Computed values

crystal	space group	case	method	remark	result	observed
Hf1 Ni3 Pd1 Sb4 Ti2	Pm	-	GGA-PBEsol	without LO-TO splitting	maximum zone-center phonon frequency (no LO-TO splitting) 267 cm^-1	-
B6 N1 P5	Pmm2	-	GGA-PBEsol	-	volume 10.6 Å^3/atom	-
H6 Rb3 Re1	Fm-3m	same cell size and shape as Cs3ReH6	PBEsol+SOC	-	density of states N(E) averaged over approximately E_F ± 0.2 eV 0.435 states/eV per atom; highest spin moment of any atom 1.664 μB; largest orbital moment magnitude on any atom 0.508 μB	-
Hf1 Pd1	P4/nmm	-	SCAN	-	E_f -0.70 eV atom⁻¹	Hf1 Pd1 (Cmcm): formation enthalpy -134.8 kJ/mol, or -0.6986 eV/atom (high-temperature mixing calorimetry at 1400 K)
O4 U1 Y1	I4_1/amd	-	HSE	-	magnetization M 0.17 μB/atom	-
NbCrN	P4/nmm	+1% uniaxial strain along [110]	DFT-LDA	-	density of states N(E) averaged over approximately E_F ± 0.2 eV 0.389 states/eV per atom	-
Cu1 Ge2 Y1 Zn1	I4mm	-	GGA-PBEsol	-	E_f -0.41 eV atom⁻¹	-
gold(II) fluoride	Cmce	-	r2SCAN+D3(BJ)+SOC	doubtful: a missing or small moment may come from starting with too little spin, or none	density of states N(E) averaged over approximately E_F ± 0.2 eV 0.356 states/eV per atom	-
digallium pentatelluride	Cmc2_1	under uniaxial strain of +1.6% in the [100] direction, other dimensions fixed	N12	-	calculated E_g (direct) 0.756 eV	Ga2Te5 (I4/m): smallest direct gap 1.36 eV (film, optical absorption corrected for scattering)
C1 Cl2 Se4	Pna2_1	-	HSE06+D3	-	calculated E_g (direct) 2.715 eV	-
Ga1 Li1 Pt1 Ti1	F-43m	same cell size and shape as LiZrPtGa	HSE12s	-	average electron effective mass 2.29 mₑ	-
ordered In0.5Al0.5P0.75Sb0.25	R3m	-	MACE-MPA-0 (machine-learned potential)	without LO-TO splitting	maximum zone-center phonon frequency (no LO-TO splitting) 418 cm^-1	-
Ca1 H1 Mn1 P1	P6_3mc	same cell size and shape as CaZnPH	r²SCAN	-	magnetization M 1.23 μB/atom	-
Cd1 Mn3 Se2 Te2	R3m	at a pressure of 2 GPa	HISS	not the ground state	magnetization M 1.88 μB/atom	-
Cl2 O1	I4_1/amd	at a pressure of 1 GPa	GLLB-SC	-	average electron effective mass 1.23 mₑ	-
C18H10Cl2O2S2	P-1	at a pressure of 1 GPa	HSE06+D3	-	calculated E_g (direct) 2.002 eV	C18H10Cl2O2S2 (P-1) at ambient pressure: optical gap 2.08 eV (295 K, optical spectroscopy)
As1 F1 O1	Cc	at a pressure of 4 GPa	r2SCAN+D3(BJ)	doubtful	hole effective mass (harmonic mean over directions) 1.688 mₑ	-
zinc tungsten oxide	Pnc2	-	r²SCAN	-	ΔE relative to the P2/c configuration 62.54 meV per atom	-
GeIn2Te4	R-3m	-	r2SCAN+rVV10	-	E_f -0.27 eV atom⁻¹	-
Ga3 Mn2	P4/m	magnetic moments reversed on every other (001) plane	r²SCAN	-	density of states N(E) averaged over approximately E_F ± 0.4 eV 0.351 states/eV per atom; highest spin moment of any atom 3.436 μB; energy referenced to the solution from a ferromagnetic initial guess -80.99 meV per Mn atom	-
Cs1 O2 Sm1	R-3m	-	r²SCAN	-	magnetization M 1.25 μB/atom	-
CH6F6N3As	R-3m	at a pressure of 4.5 GPa	rVV10	-	lowest optical phonon frequency at Γ (imaginary shown as negative) 84.90 cm^-1	-
lithium hydroselenide	Cc	-	GGA-PBEsol	-	a-axis length 5.761 Å; b-axis lattice constant 5.739 Å; lattice constant c 6.365 Å; calculated density 2.754 g cm⁻³; mean nearest-neighbour (NN) spacing 1.852 Å; β (conventional cell) 95.00 °	-
Cu2 Ni1 Ti1	F-43m	-	GGA-PBEsol	without LO-TO splitting	maximum zone-center phonon frequency (no LO-TO splitting) 269 cm^-1	-
Ag1 Zn5	Cmmm	-	GGA-PBEsol	-	density of states N(E) averaged over approximately E_F ± 0.2 eV 0.288 states/eV per atom	-
gamma-elemental nitrogen	-	at a pressure of 1 GPa	HSE06+D3	-	calculated energy gap 8.67 eV	N2 (Pa-3): optical gap 8.5 eV (film, 6 K, VUV absorption)
Pt1 Ti5	C2/m	-	GGA-PBEsol	-	mean first-shell distance at the Ti site 2.909 Å	-
H6 Ni1 Pb1	R-3m	(10-10) plane strained biaxially by -2.4%	HSE06+BSE	-	BSE refractive index at 589 nm 3.401	-
ZrSn2S4Se2	Cm	-	PET-OMat-S+D3(BJ) (machine-learned potential)	-	lowest optical phonon frequency at Γ (imaginary shown as negative) 38.92 cm^-1	-
Cr1 Mn2	Fd-3m	-	WC	-	density of states N(E) averaged over approximately E_F ± 0.2 eV 1.431 states/eV per atom	-
Ge3 Hf1 O8	Cc	-	GGA-PBEsol	-	ΔE relative to the P2 configuration 8.154 meV per atom	-
vanadium(IV) telluride	R3m	-	r2SCAN+D3(BJ)	-	volume 25.6 Å^3/atom	VTe2 (C2/m): volume 24.47 Å³/atom (diffraction)